Calculated properties

crystal & symmetry & case & functional & remark & result & experiment \\
\hline
gallium niobium selenide (Ga4NbSe8) & C2/m & - & SevenNet-0 (machine-learned potential) & - & modulus of rigidity (Hill average) 13.33 GPa; VRH Young's modulus 35.45 GPa; isotropic Poisson ratio (VRH) 0.330; v_L (polycrystal) 3.225 km/s; shear sound speed (polycrystalline) 1.624 km/s; Debye temperature from elastic wave velocities 184.5 K & - \\
scandium indium gallium oxide (Sc2InGaO6) & R3 & - & HSE06 & - & theoretical E_g^dir 4.899 eV & - \\
Hf2SiGeO8 & I-4m2 & - & SevenNet-l3i5+D3(BJ) (machine-learned potential) & - & modulus of rigidity (Hill average) 93.98 GPa; VRH Young's modulus 246.9 GPa; single-crystal elastic constant C11 398.8 GPa; single-crystal elastic constant C12 80.29 GPa; single-crystal elastic constant C13 147.0 GPa; single-crystal elastic constant C33 458.3 GPa & - \\
6H-ZnS & P63mc & +2% biaxial strain in the (10-10) plane & Stillinger-Weber (force field) & - & strain energy E_s 4.462 meV per atom; mean in-plane stress σ_∥ (positive = tensile) 1.804 GPa & - \\
Ca2AsI & P3m1 & +1.12% shear strain between [0001] and [1-100] & PET-MAD-S 1.6 (machine-learned potential) & - & strain energy E_s -0.105 meV per atom; shear stress τ -0.059 GPa & - \\
Rb2GeClBr3 & Immm & - & PET-OMAD-S (machine-learned potential) & without LO-TO splitting & highest Γ-point phonon frequency 125 cm⁻¹ & - \\
calcium copper arsenide (CaCu6As2) & P4/mmm & +1.12% shear strain between [110] and [001] & SCAN+rVV10 & - & density of states within about 0.2 eV of the Fermi energy 0.306 states/eV per atom & - \\
In2AlPAs2 & P3m1 & at 3 GPa & HSE06 & - & theoretical electronic band gap 1.41 eV & - \\
intermetallic Nb15Ga & Pm-3m & - & MACE-MPA-0 (machine-learned potential) & - & formation energy -0.04 eV atom⁻¹ & - \\
TiAl2 & Pmmn & +1.5% biaxial strain in the (001) plane, other dimensions held & PBEsol & - & density of states within about 0.2 eV of the Fermi energy 0.711 states/eV per atom; strain energy E_s 4.503 meV per atom; mean in-plane stress σ_∥ (positive = tensile) 3.166 GPa & - \\
CsCuSe & P63/mmc & - & r2SCAN & - & cell volume per atom 28.5 A^3/atom & - \\
YTi2S4I & P4/mmm & - & LAK & - & density of states within about 0.2 eV of the Fermi energy 0.546 states/eV per atom & - \\
intermetallic HfNi4Li & F-43m & - & HSE06 & - & isotropic Poisson ratio (VRH) 0.294; v_L (polycrystal) 5.320 km/s; shear sound speed (polycrystalline) 2.871 km/s; Debye temperature from elastic wave velocities 411.3 K & - \\
intermetallic Nb2WCo5Ni4 & Pmm2 & - & PBEsol & - & cell volume per atom 11.6 A^3/atom & - \\
intermetallic CeZnCd & P-62m & - & rMS-RPBEl & doubtful: it includes the strain energy of another functional's geometry & formation energy -0.24 eV atom⁻¹ & - \\
Sc3Ti3P2As3Sb & Cm & on the lattice of Y3Sc3P2As3Sb & rev-vdW-DF2 & - & density of states within about 0.4 eV of the Fermi energy 0.590 states/eV per atom & - \\
TaP & P-6m2 & - & PBEsol & - & bulk elastic modulus 216 GPa & TaP (I41md): bulk modulus = 225 GPa (synchrotron XRD in a diamond anvil cell) \\
MgMnTeO6 & P312 & at 2 GPa & LDA & not the ground state & directional harmonic mean hole mass ⟨1/m_h*⟩⁻¹ 2.892 mₑ; maximum site-projected spin moment 2.560 μ_B & - \\
calcium nickel tin carbide (Ca2Ni6SnC) & R-3m & +2.4% biaxial strain in the (0001) plane, other dimensions held & PBEsol & doubtful: the average over energy may be far from the value at the Fermi level itself, and can even change the other way & density of states within about 0.2 eV of the Fermi energy 0.564 states/eV per atom & - \\
cesium yttrium scandium selenide (Cs2YScSe4) & P-3m1 & +2.4% biaxial strain in the (11-20) plane & HSE06 & - & theoretical electronic band gap 2.41 eV & - \\
Fe4Co4SiGe3 & Cc & - & HSE06 & - & density of states within about 0.4 eV of the Fermi energy 0.295 states/eV per atom; spin polarization near the Fermi level -23.37 %; maximum site-projected spin moment 3.011 μ_B & - \\
ordered Si0.5Sn0.5 & I-4m2 & - & r2SCAN & - & length of lattice vector a 5.318 Å; lattice parameter c 3.049 Å; density 5.654 g/cm3; mean nearest-neighbour (NN) spacing 2.766 Å & - \\
cubic Nb3Sn & - & +1% biaxial strain in the (001) plane & PBEsol & - & cell volume per atom 18.3 A^3/atom & unstrained Nb3Sn (Pm-3n): volume = 18.64 Å³/atom (diffraction) \\
CsBrF2 & R-3m & on the lattice of RbBrF2 & SevenNet-l3i5 (machine-learned potential) & doubtful: it relaxed to a cell whose proportions differ from the given one's by over 8% & single-crystal elastic constant C11 29.76 GPa; single-crystal elastic constant C12 27.45 GPa; single-crystal elastic constant C13 19.73 GPa; single-crystal elastic constant C33 10.17 GPa; single-crystal elastic constant C44 -0.87 GPa & - \\